Simulation summary

* ilmenite (TiFeO₃), +2.4% biaxial strain in (0001), no Poisson relaxation: DFT (LDA) D(E) averaged from about 0.2 eV below to about 0.2 eV above EF 0.395 states/eV per atom, spin polarisation of the electronic states near the Fermi level -100 %, largest on-site spin moment 3.692 μ_B, strain energy 18.97 meV per atom, average of the two in-plane principal stresses (tension taken as positive) 12.17 GPa; vs experimental value: unstrained TiFeO3 (ilmenite, R-3): ordered moment 4 μB (for Fe)
* La₂TiRuO₆ (P4/mmm, no. 123): DFT-r2SCAN D(E) averaged from about 0.2 eV below to about 0.2 eV above EF 0.260 states/eV per atom
* Hf₄C₃N (Cmmm, no. 65), +3% uniaxial strain parallel to [100]: LDA (VWN) D(E) averaged from about 0.2 eV below to about 0.2 eV above EF 0.175 states/eV per atom
* NbWS4, sheet, +1.2% biaxial strain in its plane: MS2 D(E) averaged from about 0.2 eV below to about 0.2 eV above EF 0.402 states/eV per atom
* LaMnFeGe₂ (I4̄m2, no. 119), +1.5% uniaxial strain parallel to [110]: DFT-PBE (remark: doubtful) D(E) averaged from about 0.2 eV below to about 0.2 eV above EF 0.661 states/eV per atom, spin polarisation of the electronic states near the Fermi level 22.95 %, largest on-site spin moment 2.903 μ_B, strain energy 1.397 meV per atom, longitudinal stress in uniaxial tension (+) or compression (−) 1.234 GPa
* Ba₂FeTaO₆ (P4/mmm, no. 123), -1% (001) biaxial strain: DFT-PBE (remark: not the ground state) D(E) averaged from about 0.2 eV below to about 0.2 eV above EF 0.228 states/eV per atom, spin polarisation of the electronic states near the Fermi level -58.06 %, largest on-site spin moment 3.486 μ_B, strain energy 2.849 meV per atom, average of the two in-plane principal stresses (tension taken as positive) -2.927 GPa
* WNbS₂Se₂ (P3m1, no. 156), +2.4% (0001) biaxial strain: GFN1-xTB (tight binding) D(E) averaged from about 0.2 eV below to about 0.2 eV above EF 0.807 states/eV per atom, strain energy 10.61 meV per atom, average of the two in-plane principal stresses (tension taken as positive) 3.733 GPa
* Fe₄CoNi (Amm2, no. 38): DFT-r2SCAN D(E) averaged from about 0.2 eV below to about 0.2 eV above EF 0.684 states/eV per atom, spin polarisation of the electronic states near the Fermi level -58.87 %, largest on-site spin moment 3.054 μ_B
* GaAlTe₃ (Imma, no. 74): DFT-PBEsol D(E) averaged from about 0.2 eV below to about 0.2 eV above EF 0.291 states/eV per atom
* Hf₄ZrC₂N₃ (Imm2, no. 44), +0.5% (001) biaxial strain: PBE+SOC D(E) averaged from about 0.2 eV below to about 0.2 eV above EF 0.268 states/eV per atom
* HfNbO₄ (P4̄m2, no. 115), -3.6% uniaxial strain parallel to [110]: RPBE D(E) averaged from about 0.2 eV below to about 0.2 eV above EF 0.651 states/eV per atom
* omega-Zr: DFT-PBEsol D(E) averaged from about 0.2 eV below to about 0.2 eV above EF 1.009 states/eV per atom, mean Fermi speed 3.354 10⁵ m/s, shear modulus (VRH average) 45.61 GPa, Hill-averaged Young's modulus 119.1 GPa, elastic constant C11 175.3 GPa, elastic constant C12 78.62 GPa; vs experimental value: shear modulus 45.1 GPa (ultrasonic interferometry at 6.9-10.9 GPa), Young's modulus 118.3 GPa (ultrasonic velocities)
* Zr4Al2CN (P-3m1), +2.4% biaxial strain in the (0001) plane: DFT-r2SCAN D(E) averaged from about 0.2 eV below to about 0.2 eV above EF 0.303 states/eV per atom
* FeCoPtNi (Pmm2, no. 25): DFT-PBEsol D(E) averaged from about 0.2 eV below to about 0.2 eV above EF 1.023 states/eV per atom, mean Fermi speed 2.774 10⁵ m/s, spin polarisation of the electronic states near the Fermi level -60.31 %, largest on-site spin moment 2.749 μ_B
* PdCoSi (P6̄2m, no. 189): DFT-PBEsol D(E) averaged from about 0.2 eV below to about 0.2 eV above EF 0.854 states/eV per atom
* Ti₄CdAlC₂ (P6̄m2, no. 187): DFT-PBE D(E) averaged from about 0.2 eV below to about 0.2 eV above EF 0.533 states/eV per atom